Simulation summary

compound  symmetry  system  method  remark  result  expt.
Al2InN6Sc3  P3m1  at a pressure of 8 GPa  HSEsol  -  calculated band gap E_g 1.5 eV  -
Au4Cu2Pd3Sb3  P3m1  -  r²SCAN  -  electronic DOS in a window of about ±0.4 eV centered on the Fermi energy 0.455 states/eV per atom  -
AuBr6Cs2P  P4/mmm  -  PET-OMAD-S (machine-learned potential)  -  formation energy per atom -1.0 eV atom⁻¹  -
Pb2SnTiO6  Imm2  -  PBEsol+U  -  direction-averaged hole mass m_h (harmonic mean) 0.697 mₑ  -
Ta5Nb5Ge6  Cm  +2.4% shear strain between [010] and [100]  GGA-PBE  -  electronic DOS in a window of about ±0.4 eV centered on the Fermi energy 0.393 states/eV per atom  -
Ru2SSb  Pmm2  -  GGA-PBEsol  doubtful: it includes the strain energy of another functional's geometry  formation energy per atom 0.0 eV atom⁻¹  -
Pb3SSn3Te5  Pmmm  -  HSEsol  doubtful: the gap is so narrow that the bands may be crossed or inverted  calculated band gap E_g 0.1 eV  -
HfPtSi  Pnma  -  r²SCANh  -  calculated band gap E_g 0.0 eV  -
cubic SrTiO3  Pm-3m  +1.5% uniaxial strain along [111]  GW (G0W0@PBE)  -  calculated direct gap E_g,dir 3.472 eV  unstrained SrTiO3 (cubic perovskite, Pm-3m): smallest direct gap 3.77 eV (single crystal, 300 K, spectroscopic ellipsometry)
NiAg  P4/mmm  on the lattice of NiCu  RPBE  -  magnetic moment 0.1 μB/atom  -
LiRuN  P63mc  +1.6% biaxial strain in the (0001) plane  GGA-PBEsol  -  strain along the (0001) plane normal -1.536 %  -
Al2FeLa3O9  Cmmm  +3% (001) biaxial strain  r²SCAN  -  magnetic moment 0.3 μB/atom  -